Simulation summary

## WMoS2Se2 (P2/m), two-dimensional (2D) nanosheet, thickness 1 layer
MS1 results
theoretical E_g^dir: 1.747 eV
experiment: WMoS2Se2 (alloy, P63/mmc): optical gap = 1.74 eV (nanostructure, UV-Vis absorbance)

## Cu2TeSe3 (Cc)
r²SCAN+SOC results
theoretical E_g^dir: 0.747 eV

## full-Heusler Sr2AuBi(110) slab, 13.9 Å slab
HSE12s results
theoretical E_g^dir: 0.338 eV

## RhClI2 (C2/m), two-dimensional (2D) nanosheet, thickness 1 layer
HSE12s results
theoretical E_g^dir: 2.590 eV

## CsKNaP(10-10) slab (P-3m1), 13.5 Å slab
PBEsol results
remark: doubtful: the gap is so narrow that the bands may be crossed or inverted
theoretical E_g^dir: 0.059 eV

## strontium metatantalate(11-20) slab (P-31m), 5.3 Å slab
HSE06 results
theoretical E_g^dir: 6.069 eV
experiment: bulk SrTa2O6 (orthorhombic, Pnma): band gap = 4.4 eV

## Ca2MgS3(10-10) slab (P-3m1), 10.1 Å slab
HISS results
theoretical E_g^dir: 3.281 eV

## NaO2Br(010) slab (P2_1/c), 11.3 Å slab
HSE06 results
theoretical E_g^dir: 3.724 eV

## barium monoxide, (10-10)-oriented slab, about 8 Å thick, with calcium in place of the outermost barium
HSE06 results
theoretical E_g^dir: 2.952 eV

## GeSi3 (P-4m2), (100) surface, 9.7 Å film, hydrogen-capped
HSE06 results
theoretical E_g^dir: 1.591 eV

## SrW2O6 (C2/m), (010) surface, 17.6 Å film
HSE06 results
theoretical E_g^dir: 2.689 eV

## HfSe(100) slab (I4_1md), 10.6 Å slab
TASK results
theoretical E_g^dir: 0.289 eV

## Sr4CaO5 (I4/m), (001) surface, 7.6 Å film
HSE06 results
theoretical E_g^dir: 3.562 eV

## Cs3Rb2CuSb2 (R-3m), (11-20) surface, 12.5 Å film
HSE06 results
theoretical E_g^dir: 0.790 eV

## Ba2GeO2S2(010) slab (P2_1/m), 15.3 Å slab
N12 results
theoretical E_g^dir: 3.301 eV

## strontium orthosilicate(001) slab (Fddd), 6.4 Å slab
HISS results
theoretical E_g^dir: 5.704 eV

## Na2AgPO4 (I-42m)
HSEsol results
theoretical E_g^dir: 4.315 eV

## AlPSiS (P3m1), sheet, 3 layers
HLE16 results
theoretical E_g^dir: 1.215 eV

## ZnInAsSe (R3m)
PBEsol results
remark: doubtful: the gap is so narrow that the bands may be crossed or inverted
theoretical E_g^dir: 0.069 eV

## MgBe2Te3 (Cc), (010) surface, 6.3 Å film
r²SCAN results
theoretical E_g^dir: 2.359 eV

## Al2Se3 (Imm2), (110) surface, 10.9 Å film
BLYP results
theoretical E_g^dir: 2.330 eV
experiment: bulk Al2Se3 (defect wurtzite, P63mc): band gap = 3.1 eV (300 K)

## CsC2N5 (C2/c), (001) surface, 9.0 Å film
PBEsol results
theoretical E_g^dir: 4.302 eV

## In4GaAs3Sb2(010) slab (Cm), 6.6 Å slab
HSE06 results
theoretical E_g^dir: 1.162 eV

## Sr5Se4Te(100) slab (I4/m), 5.0 Å slab
r²SCAN results
theoretical E_g^dir: 2.969 eV